| Crystal | Space group | System | expt. | Functional | Remark | Volume [Å³ per atom] |
|---|---|---|---|---|---|---|
| In4P2BiSb | Pmm2 | -0.5% uniaxial strain along [100] | - | AM05 | - | 30.6 |
| orthorhombic vanadium tungsten molybdenum selenide (VW2MoSe8) | Imm2 | - | - | r2SCAN+D3(BJ) | - | 20.3 |
| orthorhombic C3H20N4O10 | Fmm2 | 1 GPa | C3H20N4O10 (Fmm2) at ambient pressure: volume = 8.10 Å³/atom (diffraction) | r2SCAN+D3(BJ)-ATM | - | 7.6 |
| CeCoGeH | P4/nmm | -1.6% biaxial strain in the (110) plane | unstrained CeCoGeH (P4/nmm): volume = 15.78 Å³/atom (diffraction) | CHGNet 0.3.0 (machine-learned potential) | doubtful: it relaxed to a cell whose proportions differ from the given one's by over 8% | 14.3 |